Task: estimate the r²SCAN result for CrCu2Na4O6 (Cm, monoclinic).
Answer: largest spin moment on one atom 2.820 μB

Task: estimate the r²SCAN result for VLa2MgO6 (R-3, rhombohedral).
Answer: largest spin moment on one atom 0.950 μB

Q: What does PBE give for Ni3Fe5Mn8 (P4/mmm, tetragonal)?
A: The largest spin moment on one atom is 2.770 μB.

Q: What does vdW-DF-cx give for CsTiCl3 (P63/mmc) (-1.5% biaxial strain in the (0001) plane, other dimensions held) (remark: doubtful: the k-mesh, or the interpolation on it, may be too coarse)?
A: The largest spin moment on one atom is 0.979 μB.

Task: estimate the rev-vdW-DF2 result for MnCuSb (I-4m2, tetragonal) ((100) biaxial strain, ε = +2%).
Answer: largest spin moment on one atom 3.907 μB
In the lab, unstrained MnCuSb (cubic half-Heusler, F-43m) shows an ordered moment of 3.95 μB (for Mn).

Task: estimate the PBE+U result for CdMnS2 (P3m1) (remark: not the ground state).
Answer: largest spin moment on one atom 4.254 μB

Task: estimate the r2SCAN+rVV10 result for maricite NaMnPO4 (Pnma) (-1.5% biaxial strain in the (100) plane, other dimensions held) (remark: not the ground state).
Answer: largest spin moment on one atom 4.171 μB

Q: What does PBEsol give for Cr4FeMnS8 (F-43m, cubic) (uniaxial strain ε = -3% along [110]) (remark: not the ground state)?
A: The largest spin moment on one atom is 3.900 μB, the energy relative to the unstrained cell is 4.141 meV/atom and the uniaxial stress, positive in tension is -2.453 GPa.

Task: estimate the RPBE result for InMn2BiO6 (R3, rhombohedral).
Answer: largest spin moment on one atom 3.499 μB

Q: What does HSE03 give for V2NbHfO8 (P2, monoclinic)?
A: The largest spin moment on one atom is 1.471 μB.

Q: What does HSEsol give for a nanosheet of ordered VS1.5Se0.5?
A: The largest spin moment on one atom is 1.155 μB.

Q: What does PBE+U give for Zr2EuBaO6 (P4/mmm, tetragonal)?
A: The largest spin moment on one atom is 6.740 μB.

Task: estimate the PBEsol+U result for CoF2 (P42/mnm) (-3.6% biaxial strain in the (001) plane, other dimensions held).
Answer: largest spin moment on one atom 2.724 μB, energy relative to the unstrained cell 24.16 meV/atom and mean in-plane stress, positive in tension -10.08 GPa
As measured, unstrained CoF2 (rutile, P42/mnm) has an ordered moment of 2.57 μB (powder, for Co, neutron diffraction).

Q: What does PBE+U give for MnCr3Co2O8 (R-3m, rhombohedral)?
A: The largest spin moment on one atom is 4.060 μB.

Q: What does PBEsol give for Fe2CaBaO6 (P4/mmm, tetragonal) (magnetic moments reversed on every other (001) plane)?
A: The largest spin moment on one atom is 2.806 μB and the energy relative to the ferromagnetic start is 41.18 meV per Fe atom.

Q: What does RPBE give for MnTiCaSrO6 (Pmmm, orthorhombic) (+1.5% (001) biaxial strain, out-of-plane dimension fixed)?
A: The largest spin moment on one atom is 2.622 μB.